Calculated properties

With PBEsol, we obtain for Pt2Ni2GeSi (P4mm) (remark: without LO-TO splitting) a highest-frequency Γ mode without LO–TO splitting of 434 1/cm.
With r2SCAN, we obtain for La2Hf2O7 (lanthanum hafnate) (C2/m, No. 12) (remark: without LO-TO splitting) a highest-frequency Γ mode without LO–TO splitting of 798 1/cm. As measured, La2Hf2O7 (pyrochlore, Fd-3m) has a highest zone-centre phonon of 755 cm⁻¹ (powder, highest Raman-active mode, F2g, Raman spectroscopy).
Calculations on FePdAl2 (P4/mmm, No. 123) with MACE-MPA-0 (machine-learned potential) (remark: without LO-TO splitting) yield a highest-frequency Γ mode without LO–TO splitting of 364 1/cm.
With PBEsol, we obtain for Pd3S (Cmcm, No. 63) (remark: without LO-TO splitting) a highest-frequency Γ mode without LO–TO splitting of 379 1/cm.
With PBEsol, we obtain for InVO4 (indium vanadate) (Cmcm, No. 63) (+1.6% uniaxial strain along [100], other dimensions held) (remark: without LO-TO splitting) a highest-frequency Γ mode without LO–TO splitting of 927 1/cm. In the lab, unstrained InVO4 (Cmcm) shows a highest zone-centre phonon of 918 cm⁻¹ (Raman).
With r2SCAN, we obtain for SiO2 (silica) (P6322, No. 182) (+2.4% uniaxial strain along [0001]) (remark: without LO-TO splitting) a highest-frequency Γ mode without LO–TO splitting of 1213 1/cm. Measurements on unstrained SiO2 (P42/mnm) find a highest zone-centre phonon of 966.2 cm⁻¹ (Raman).
With PBEsol, we obtain for MgZnSeS (P1, No. 1) (+1.2% biaxial strain in the (001) plane) (remark: without LO-TO splitting) a highest-frequency Γ mode without LO–TO splitting of 345 1/cm.
With PET-OMat-S (machine-learned potential), we obtain for ZrV2CN2 (Imm2, No. 44) (remark: without LO-TO splitting) a highest-frequency Γ mode without LO–TO splitting of 652 1/cm.
Calculations on RbLiCdS2 (I-4m2, No. 119) with PBEsol (remark: without LO-TO splitting) yield a highest-frequency Γ mode without LO–TO splitting of 339 1/cm.
With PBEsol, we obtain for BeMn3O6 (R3, No. 146) (remark: without LO-TO splitting) a highest-frequency Γ mode without LO–TO splitting of 855 1/cm.
With r2SCAN, we obtain for La2MgZnN (P4/mmm, No. 123) (at 3 GPa) (remark: without LO-TO splitting) a highest-frequency Γ mode without LO–TO splitting of 564 1/cm.
With HSE06, we obtain for In3Al2P2Sb3 (R3m, No. 160) (remark: without LO-TO splitting) a highest-frequency Γ mode without LO–TO splitting of 424 1/cm.
With r2SCAN, we obtain for Ba2AlBiO6 (Fm-3m) (remark: without LO-TO splitting) a highest-frequency Γ mode without LO–TO splitting of 683 1/cm.
With PBEsol, we obtain for CoNiZn2 (P4/mmm) (remark: without LO-TO splitting) a highest-frequency Γ mode without LO–TO splitting of 274 1/cm.
With r2SCAN, we obtain for KLaIn2Br6 (R3, No. 146) (on the lattice of KYIn2Br6) (remark: without LO-TO splitting) a highest-frequency Γ mode without LO–TO splitting of 160 1/cm.
With PBEsol, we obtain for Ga2B2As2PSb (P2, No. 3) (remark: without LO-TO splitting) a highest-frequency Γ mode without LO–TO splitting of 607 1/cm.
With SevenNet-l3i5 (machine-learned potential), we obtain for BaPbCdO2Cl2 (Cm, No. 8) (remark: without LO-TO splitting) a highest-frequency Γ mode without LO–TO splitting of 500 1/cm.
Calculations on PbTa2O6 (lead metatantalate) (P4/mmm, No. 123) (+1.5% uniaxial strain along [001]) with PBEsol (remark: without LO-TO splitting) yield a highest-frequency Γ mode without LO–TO splitting of 835 1/cm.
With PBEsol, we obtain for CsSbI6 (R-3m) (remark: without LO-TO splitting) a highest-frequency Γ mode without LO–TO splitting of 135 1/cm.
Calculations on TiPdS2 (R-3m, No. 166) with PET-OMat-S (machine-learned potential) (remark: without LO-TO splitting) yield a highest-frequency Γ mode without LO–TO splitting of 429 1/cm.
With r²SCAN+rVV10, we obtain for TiSn2Se6 (C2/m, No. 12) (-2% biaxial strain in the (001) plane) (remark: without LO-TO splitting) a highest-frequency Γ mode without LO–TO splitting of 277 1/cm.
With r2SCAN, we obtain for PNO (I212121) (+2% biaxial strain in the (010) plane, other dimensions held) (remark: without LO-TO splitting) a highest-frequency Γ mode without LO–TO splitting of 1306 1/cm.
With MACE-MPA-0 (machine-learned potential), we obtain for ZrMn2O6 (P-31m) (at 5 GPa) (remark: not the ground state; without LO-TO splitting) a highest-frequency Γ mode without LO–TO splitting of 706 1/cm.
Calculations on CsCaScF6 (P-6, No. 174) with HSE06 (remark: without LO-TO splitting) yield a highest-frequency Γ mode without LO–TO splitting of 446 1/cm.